First-principles data

At the MACE-MPA-0 (machine-learned potential) level, TaMn₂B [No. 63] shows a mean atomic volume of 11.2 Å³ per atom.
At the PET-OMat-S (machine-learned potential) level, C49-titanium disilicide shows a mean atomic volume of 14.4 Å³ per atom. Experiment gives TiSi2 (Fddd) a volume of 14.14 Å³/atom (diffraction).
According to DFT (LDA), Pd2Pt2NiCu3 [P4/mmm] (2 + 2 superlattice) has a ΔH_f of -0.08 eV atom⁻¹.
At the DFT-r2SCAN level, CaRhSiN [No. 129] shows a mean atomic volume of 15.6 Å³ per atom.
According to DFT-PBEsol, CsErS2 [R-3m] has a total magnetic moment per atom of 0.75 μB/atom.
According to rMS-RPBEl, alpha-TiAu has a density of states within about 0.4 eV of the Fermi energy of 0.557 states/eV per atom.
According to LAK, MoRuCo [No. 194] has a ΔH_f of 0.20 eV atom⁻¹.
According to DFT-PBEsol, USbSe [P4/nmm] has a density of states within about 0.4 eV of the Fermi energy of 1.887 states/eV per atom, a near-E_F spin polarization of 83.73 % and a largest on-site spin moment of 2.233 μB. In experiments on USbSe (P4/nmm), the ordered moment is 1.5 μB (ZrSiS type, for U).
At the DFT-PBEsol level, ZGP (ZnGeP₂) [No. 160] shows a mean atomic volume of 19.9 Å³ per atom. In the lab, ZnGeP2 (I-42d) shows a volume of 20.05 Å³/atom (diffraction).
At the DFT-HSE06 level, Hf3Sn [Pm-3n] shows a calculated band gap of 0.00 eV.
At the HSE06+BSE level, a free-standing 2D crystal of gallium(II) selenide (GaSe) shows an E_b^exc of the direct-exciton ground state of 0.542 eV.
According to DFT-r2SCAN, Ca₂MoSeO₈ [No. 82] (1 + 1 superlattice) (remark: doubtful) has a directional harmonic mean hole mass ⟨1/m_h*⟩⁻¹ of 3.970 m0.
At the MACE-MPA-0 (machine-learned potential) level, Sc₄Ag₂MgCu [No. 12] (2 + 2 superlattice) shows a ΔH_f of -0.19 eV atom⁻¹.
According to PET-MAD-S 1.6 (machine-learned potential), Cd₄Ag [No. 87] has a ΔH_f of -0.03 eV atom⁻¹.
According to DFT-HSE06, strontium dicarbide (SrC₂) [No. 12] has a length of lattice vector a of 7.633 angstrom, a cell length b of 4.100 angstrom, a lattice parameter c of 7.811 angstrom, a ρ of 3.184 g/cc, a nearest-neighbor distance averaged over all atoms of 1.751 angstrom and a conventional unit-cell parameter β of 107.7 degrees. As measured, SrC2 (tetragonal, I4/mmm) has a density of 3.2 g/cm³.
At the rMS-RPBEl level, BaSrC4 [C2/m] (2 + 2 superlattice) shows a directional harmonic mean hole mass ⟨1/m_h*⟩⁻¹ of 4.569 m0.
According to DFT-r2SCAN, Ru₂Pt₃ [No. 166] has a density of states within about 0.4 eV of the Fermi energy of 1.010 states/eV per atom.
According to DFT-HSE06, chalcopyrite ZnSnP2 [I-42d] has a mean atomic volume of 22.7 Å³ per atom.
According to WC, Ta₄V₂FeRu [No. 123] (1 + 1 superlattice) has a mean atomic volume of 15.0 Å³ per atom.
According to DFT (LDA), RuCoCuAl [P4mm] has a density of states within about 0.4 eV of the Fermi energy of 1.154 states/eV per atom, a near-E_F spin polarization of -27.98 % and a largest on-site spin moment of 1.009 μB.
According to DFT-r2SCAN, Ni₆SnSb [No. 164] (2 + 2 superlattice) has a mean atomic volume of 12.6 Å³ per atom.
According to RPA@PBEsol, TiCo [No. 221] (remark: doubtful: it includes the strain energy of another functional's geometry) has a ΔH_f of -0.31 eV atom⁻¹. Measurements on it find a formation enthalpy of -82.6 kJ/mol (298 K, direct synthesis calorimetry).
At the SevenNet-l3i5 (machine-learned potential) level, NbVC₂ [No. 59] (2 + 2 superlattice) shows an incompressibility of 301 GPa.
According to DFT-HSE06, Sc₄InGaS₂ [No. 164] (2 + 2 superlattice) (remark: doubtful: it includes the strain energy of another functional's geometry) has a ΔH_f of -1.29 eV atom⁻¹.